Simulation summary

Compound  Symmetry  System  Functional  Remark  Result  observed
NaCl-type tin monophosphide  -  ε_[001] = +4.5%, uniaxial  PBE+D3(BJ)  -  cell volume per atom 22 A^3/atom  -
Ba3TaTi2O9  No. 65  -  WC  doubtful: it includes the strain energy of another functional's geometry  E_form -3.3 eV atom⁻¹  -
CoPd  R-3m  -  r2SCAN  -  electronic density of states near the Fermi level (within about 0.2 eV) 1.000 states/eV per atom; average electron speed at the Fermi level 3.878 10⁵ m/s; spin polarization near EF -74.70 %; largest local magnetic moment (spin contribution) 2.066 μ_B  CoPd (alloy, Fm-3m): ordered moment 2 μB (for Co, neutron diffuse scattering)
KH3F4  R-3c  -  PBE  -  cell parameter a 7.439 Å; unit cell dimension c 12.98 Å; ρ_calc 1.891 g/cc; mean distance to the closest neighbouring atom 1.269 Å; min. K–1NN distance 2.738 Å; maximum distance from K to its first-shell neighbors 2.738 Å  a = 7.458, c = 11.818 Å (173 K)